## Cs2AcLaSe4 (cesium actinium lanthanum selenide) (space group No. 10)
r2SCAN+SOC results
volume per atom: 37.7 Å³/atom

## Hg3Zn3Se4Te2 (space group Cm)
Stillinger-Weber (force field) results
volume per atom: 27.2 Å³/atom

## beta-zirconium monosilicide
MS2 results
volume per atom: 17.5 Å³/atom
measured: volume = 17.49 Å³/atom (diffraction)

## ThSe2Cl2 (space group No. 12), +3% equibiaxial strain in (001)
rVV10 results
volume per atom: 30.6 Å³/atom

## ZrNi6P4 (space group P-6m2)
rVV10 results
volume per atom: 12.4 Å³/atom

## Pb4SeTe3 (space group No. 123), +3% equibiaxial strain in (110)
hybrid DFT (HSE06) results
volume per atom: 35.3 Å³/atom

## MgHg3Te4 (magnesium mercury telluride) (space group No. 115)
PBEsol+U results
volume per atom: 34.3 Å³/atom

## Ge3Si6C (space group No. 8)
AM05 results
volume per atom: 18.8 Å³/atom